With rVV10, we obtain for C12H12Cl4AuN2 (P-1) (at 0.5 GPa) a density of states within about 0.4 eV of the Fermi level of 0.107 states/eV per atom.

With vdW-DF2, we obtain for Fe$_2$AlGe (I4/mmm, No. 139) a density of states within about 0.4 eV of the Fermi level of 0.855 states/eV per atom, a spin polarisation near the Fermi level of -4.45 % and a largest spin moment on one atom of 0.113 μB.

With PBEsol, we obtain for PdPtBi$_2$O$_8$ (P2/m, No. 10) (+0.5% (100) biaxial strain) a density of states within about 0.4 eV of the Fermi level of 0.404 states/eV per atom, an energy relative to the unstrained cell of 0.372 meV/atom and a mean in-plane stress, positive in tension of 0.925 GPa.

With rVV10, we obtain for C$_{10}$H$_8$Cl$_2$AgI$_2$N$_2$ (P$\bar{1}$, No. 2) (-3.6% (001) biaxial strain) a density of states within about 0.4 eV of the Fermi level of 0.122 states/eV per atom, an energy relative to the unstrained cell of 3.513 meV/atom and a mean in-plane stress, positive in tension of -1.280 GPa.

Calculations on FeCo$_2$Al$_3$ (I4/mmm, No. 139) (ordered I4/mmm structure with 56% unlike-atom pairs) with LDA yield a density of states within about 0.4 eV of the Fermi level of 0.676 states/eV per atom and an energy relative to the P4/mmm order of -7.143 meV/atom.

With mBEEF, we obtain for CoIn$_2$ (Fddd, No. 70) (at 10 gigapascals) a density of states within about 0.4 eV of the Fermi level of 0.762 states/eV per atom.

Calculations on Pd$_{12}$AuSn$_3$ (P4/mmm, No. 123) with AM05 yield a density of states within about 0.4 eV of the Fermi level of 0.750 states/eV per atom.

With MS-PBEl, we obtain for VWS3Se (P3m1) (at 8 GPa) a density of states within about 0.4 eV of the Fermi level of 0.199 states/eV per atom, a spin polarisation near the Fermi level of -45.29 % and a largest spin moment on one atom of 0.877 μB.

With AM05, we obtain for Zr4Mn2Ir4NiPtAl4 (I-42m) a density of states within about 0.4 eV of the Fermi level of 0.522 states/eV per atom.

With PBEsol, we obtain for Hf$_9$Ta$_2$NbO$_3$ (P$\bar{3}$m1, No. 164) (ε_[0001] = -1.5%, uniaxial) a density of states within about 0.4 eV of the Fermi level of 0.670 states/eV per atom, an energy relative to the unstrained cell of 3.332 meV/atom and a uniaxial stress, positive in tension of -4.008 GPa.

With r2SCAN, we obtain for TiNbCu$_4$Al$_2$ (P4/mmm, No. 123) (-1% (001) biaxial strain) a density of states within about 0.4 eV of the Fermi level of 0.486 states/eV per atom, a spin polarisation near the Fermi level of 2.95 %, a largest spin moment on one atom of 0.732 μB and a mean in-plane stress, positive in tension of -1.695 GPa.

Calculations on LuNbSe$_4$ (C2/c, No. 15) (+0.5% (001) biaxial strain) with PBEsol yield a density of states within about 0.4 eV of the Fermi level of 0.184 states/eV per atom, an energy relative to the unstrained cell of 0.295 meV/atom and a mean in-plane stress, positive in tension of 0.461 GPa.

Calculations on NbW$_2$Al (P4/mmm, No. 123) (ordered P4/mmm structure with 33% unlike-atom pairs) with r2SCAN yield a density of states within about 0.4 eV of the Fermi level of 0.652 states/eV per atom and an energy relative to the I4/mmm order of -75.81 meV/atom.

Calculations on ordered HfSe$_{1.8}$Te$_{0.2}$ (P3m1, No. 156) ((0001) biaxial strain, ε$_∥$ = +2%, ε$_⊥$ = 0) with TM yield a density of states within about 0.4 eV of the Fermi level of 0.175 states/eV per atom.

With vdW-DF-cx, we obtain for HfZr3P4 (P-3m1) (+3.38% shear strain between [11-20] and [1-100]) a density of states within about 0.4 eV of the Fermi level of 0.301 states/eV per atom.

Calculations on TiFe$_6$Ge$_6$ (Immm, No. 71) with PBEsol yield a density of states within about 0.4 eV of the Fermi level of 0.995 states/eV per atom, a spin polarisation near the Fermi level of -38.96 % and a largest spin moment on one atom of 1.380 μB. As measured, TiFe6Ge6 (P6/mmm) has an ordered moment of 1.68 μB (for Fe, 2 K, powder neutron diffraction).

With r2SCAN, we obtain for TaMnRh$_2$ (P4/mmm, No. 123) a density of states within about 0.4 eV of the Fermi level of 0.793 states/eV per atom, a spin polarisation near the Fermi level of 24.88 % and a largest spin moment on one atom of 3.934 μB.

With HSE06, we obtain for Ni$_3$Ag$_6$Sn$_2$Bi (P3m1, No. 156) (in the unit cell of Ni$_3$Cu$_6$Sn$_2$Bi) a density of states within about 0.4 eV of the Fermi level of 0.254 states/eV per atom.

Calculations on V8Ga4BC3 (R3m) with PBEsol yield a density of states within about 0.4 eV of the Fermi level of 0.520 states/eV per atom.

With SG4, we obtain for Hf$_6$ZrTiN$_2$ (P4/mmm, No. 123) (ordered P4/mmm structure with 67% unlike-atom pairs) a density of states within about 0.4 eV of the Fermi level of 0.882 states/eV per atom.

With rev-vdW-DF2, we obtain for TaMoN2 (Pmm2) (Pmm2 order with 33% unlike pairs) a density of states within about 0.4 eV of the Fermi level of 0.400 states/eV per atom.

Calculations on Ni$_2$Au$_3$CuSn$_6$ (P$\bar{3}$1c, No. 163) (at 4 gigapascals) with r2SCAN yield a density of states within about 0.4 eV of the Fermi level of 0.359 states/eV per atom.

With PBEsol, we obtain for Ti$_3$Te$_4$ (P6$_3$/m, No. 176) a density of states within about 0.4 eV of the Fermi level of 0.663 states/eV per atom.

With OFR2, we obtain for Mo$_3$MnSe$_8$ (R$\bar{3}$m, No. 166) (in the unit cell of Cr$_3$MnSe$_8$) a density of states within about 0.4 eV of the Fermi level of 0.641 states/eV per atom, a spin polarisation near the Fermi level of 5.21 % and a largest spin moment on one atom of 3.196 μB.

With HSE06, we obtain for In5AlP3Sb3 (Amm2) (+2.4% uniaxial strain along [010]) a density of states within about 0.4 eV of the Fermi level of 0.301 states/eV per atom, an energy relative to the unstrained cell of 4.784 meV/atom and a uniaxial stress, positive in tension of 2.655 GPa.

With rVV10, we obtain for VMo$_3$S$_7$Se (Cm, No. 8) a density of states within about 0.4 eV of the Fermi level of 0.335 states/eV per atom.

Calculations on Mg3CdWO6 (R3m) with r2SCAN yield a density of states within about 0.4 eV of the Fermi level of 0.408 states/eV per atom.

Calculations on Ir$_2$Ga$_5$ (C2/c, No. 15) (-3% axial strain along [010] at fixed cross-section) with PBEsol yield a density of states within about 0.4 eV of the Fermi level of 0.191 states/eV per atom, an energy relative to the unstrained cell of 10.48 meV/atom and a uniaxial stress, positive in tension of -7.221 GPa.

Calculations on V3SnO8 (P2) with revTPSS yield a density of states within about 0.4 eV of the Fermi level of 0.365 states/eV per atom, a spin polarisation near the Fermi level of 97.53 % and a largest spin moment on one atom of 1.135 μB.

Calculations on InGa$_6$Sb$_5$As$_2$ (R3m, No. 160) (+3% (0001) biaxial strain) with AM05 yield a density of states within about 0.4 eV of the Fermi level of 0.073 states/eV per atom.

Calculations on MnPt$_9$Au$_2$ (P4/mmm, No. 123) with OFR2 yield a density of states within about 0.4 eV of the Fermi level of 0.924 states/eV per atom, a spin polarisation near the Fermi level of 6.12 % and a largest spin moment on one atom of 3.830 μB.

Calculations on Pd2Pt7AuAg (Cm) with WC yield a density of states within about 0.4 eV of the Fermi level of 1.322 states/eV per atom.